First-principles data

According to DFT-r2SCAN, Ti substituting for Sc (12-fold site) in Sc3Rh in Pnma (1 in 24) has a DOS near EF (about ±0.4 eV) of 0.925 states/eV per atom.

At the DFT-PBEsol level, La4AsTe3 in No. 139 shows a DOS near EF (about ±0.4 eV) of 0.579 states/eV per atom, an isotropic shear modulus μ (Hill approximation) of 30.74 GPa, a modulus of elasticity (Hill average) of 79.51 GPa, a C11 of 164.9 GPa, a C12 of 14.66 GPa and a C13 of 14.16 GPa.

According to DFT (LDA), VY6O12 in No. 148 has a DOS near EF (about ±0.4 eV) of 0.588 states/eV per atom.

According to DFT-PBEsol, an arsenic substitutional on phosphorus (As_P) in Ir8BaP4 in No. 2 (sublattice concentration 1/8) has a DOS near EF (about ±0.4 eV) of 0.419 states/eV per atom.

According to DFT-PBEsol, Sn2GeTe3Se in No. 8 has a DOS near EF (about ±0.4 eV) of 0.383 states/eV per atom, an isotropic shear modulus μ (Hill approximation) of 14.71 GPa, a modulus of elasticity (Hill average) of 38.73 GPa, a highest phonon frequency at q = 0 for the cell used in the calculation of 184.0 cm^-1, an E_mix (ref. Sn2GeTe4 and Sn2GeSe4, both C2/m) of 0.158 meV atom⁻¹ and a Poisson's ratio νH in the Hill approximation of 0.317.

According to DFT-HSE06, a vanadium substitutional on titanium (site 1 of 3) in Pt4Ti3ZrSi4 in No. 6 (sublattice concentration 1/6) has a DOS near EF (about ±0.4 eV) of 0.217 states/eV per atom, a spin polarization near the Fermi level of 12.54 %, a total spin magnetic moment of the cell of 0.751 Bohr magnetons and a largest atomic spin magnetic moment of 2.085 Bohr magnetons.

According to DFT-HSE06, Sb substituting for Bi in NiBi2 in Pa-3 (1 in 16) has a DOS near EF (about ±0.4 eV) of 0.365 states/eV per atom.

According to DFT-r2SCAN, Pd16Ta2Ti9 in No. 42 (distant dopant pair) has a DOS near EF (about ±0.4 eV) of 0.751 states/eV per atom and a pair interaction energy (negative = attractive) of 0.138 eV.

At the DFT-PBEsol level, InAg6Ni3Sb in No. 8 shows a DOS near EF (about ±0.4 eV) of 0.520 states/eV per atom.

According to DFT-r2SCAN, a nitrogen substitutional on oxygen (N_O) (site 2 of 3) in Ti8CO4 in No. 115 (sublattice concentration 1/8) has a DOS near EF (about ±0.4 eV) of 0.633 states/eV per atom.

According to DFT-r2SCAN, Ga3Co5 in No. 65 has a DOS near EF (about ±0.4 eV) of 0.523 states/eV per atom, a spin polarization near the Fermi level of -24.84 % and a largest atomic spin magnetic moment of 2.188 Bohr magnetons.

At the DFT-r2SCAN level, a neutral iridium monovacancy (V_Ir) (site 2 of 2) in Ir3B2 in No. 43 (30-atom supercell) shows a DOS near EF (about ±0.4 eV) of 0.521 states/eV per atom.

According to DFT-PBEsol, InAu6Sb in No. 187 has a DOS near EF (about ±0.4 eV) of 0.329 states/eV per atom, an isotropic shear modulus μ (Hill approximation) of 10.93 GPa, a modulus of elasticity (Hill average) of 31.90 GPa, a C11 of 133.3 GPa, a C12 of 124.2 GPa and a C13 of 131.1 GPa.

At the DFT-PBEsol level, Ag2Cr3TaS8 in R-3m (remark: doubtful: the moment doesn't fit the electron count, so bands are partly filled on this k-mesh) shows a DOS near EF (about ±0.4 eV) of 0.280 states/eV per atom, a spin polarization near the Fermi level of 45.11 % and a largest atomic spin magnetic moment of 2.726 Bohr magnetons.

According to DFT-PBEsol, Mo substituting for Ni in δ-Al3Ni2 in P-3m1 (1 in 12) has a DOS near EF (about ±0.4 eV) of 0.388 states/eV per atom.

According to BEEF-vdW, a rhodium substitutional on niobium (Rh_Nb) in Nb3S4 in No. 176 (sublattice concentration 1/12) has a DOS near EF (about ±0.4 eV) of 0.440 states/eV per atom.

At the DFT-PBEsol level, neutral molybdenum on the titanium site (Mo_Ti) in Mo2NbTi in No. 225 (32-atom supercell) shows a DOS near EF (about ±0.4 eV) of 1.046 states/eV per atom.

At the r2SCAN+rVV10 level, a phosphorus substitutional on arsenic (P_As) (site 1 of 2) in Sc8GeAs5 in No. 82 (sublattice concentration 1/10) shows a DOS near EF (about ±0.4 eV) of 0.843 states/eV per atom.

According to DFT-PBEsol, In8Cu2AuAg in No. 139 has a DOS near EF (about ±0.4 eV) of 0.350 states/eV per atom, a highest phonon frequency at q = 0 for the cell used in the calculation of 171.4 cm^-1 and an E_mix (ref. AuCuIn4 and AgCuIn4, both P4/mmm) of 0.703 meV atom⁻¹.

According to r2SCAN+SOC, Pb substituting for Sn in La8CuSn2 in P-1 (1 in 6) has a DOS near EF (about ±0.4 eV) of 1.060 states/eV per atom.

At the DFT-HSE06 level, a neutral platinum monovacancy (V_Pt) (6-fold site) in Au2Pt7Sr3 in No. 12 (36-atom supercell) shows a DOS near EF (about ±0.4 eV) of 0.346 states/eV per atom.

According to DFT-r2SCAN, a vanadium substitutional on niobium in NiNb2Si2 in No. 71 (25% V doping) has a DOS near EF (about ±0.4 eV) of 0.375 states/eV per atom.

According to DFT-PBEsol, Pd5CuAs in P4/mmm has a DOS near EF (about ±0.4 eV) of 0.652 states/eV per atom.

As measured, Mo3Ni2O8 (P63mc) has an ordered moment of 1.1 μB (hexagonal, polar honeycomb M2Mo3O8 type, single crystal, for Ni, 2 K, single-crystal neutron diffraction). At the DFT-PBEsol level, Mo3Ni2O8 in No. 186 (remark: doubtful: a label or description may not fit the structure that was computed) shows a DOS near EF (about ±0.4 eV) of 0.412 states/eV per atom, a spin polarization near the Fermi level of -36.17 % and a largest atomic spin magnetic moment of 1.457 Bohr magnetons.

At the rMS-RPBEl level, neutral yttrium on the rhodium site (Y_Rh) in RhIr3Y2 in No. 166 (24-atom supercell) shows a DOS near EF (about ±0.4 eV) of 0.789 states/eV per atom.

According to DFT-PBEsol, a palladium substitutional on gold (Pd_Au) in AuPtCa2 in No. 123 (sublattice concentration 1/8) has a DOS near EF (about ±0.4 eV) of 0.407 states/eV per atom.

At the DFT-r2SCAN level, Si substituting for In in InGa3N2As2 in Cmm2 (1 in 4) shows a DOS near EF (about ±0.4 eV) of 0.082 states/eV per atom.

At the DFT-HSE06 level, SnNbTaTe6 in No. 8 shows a DOS near EF (about ±0.4 eV) of 0.391 states/eV per atom.

According to rVV10, an indium substitutional on tin (In_Sn) (site 2 of 4) in Sn4S7Te in No. 6 (12.5% In doping) (remark: doubtful: the average over energy may be far from the value at the Fermi level itself, and can even change the other way) has a DOS near EF (about ±0.4 eV) of 0.394 states/eV per atom.

At the DFT-HSE06 level, a neutral gallium monovacancy (V_Ga) in Al5Ga2Ag in No. 12 (32-atom supercell) shows a DOS near EF (about ±0.4 eV) of 0.316 states/eV per atom.

According to DFT-PBEsol, Pt3Ni5 in C2/m has a DOS near EF (about ±0.4 eV) of 1.486 states/eV per atom, a spin polarization near the Fermi level of -50.43 % and a largest atomic spin magnetic moment of 0.766 Bohr magnetons.

At the DFT (LDA) level, a tin substitutional on zinc (Sn_Zn) in ZnCuAgY3Mg3 in No. 143 (sublattice concentration 1/6) shows a DOS near EF (about ±0.4 eV) of 0.807 states/eV per atom.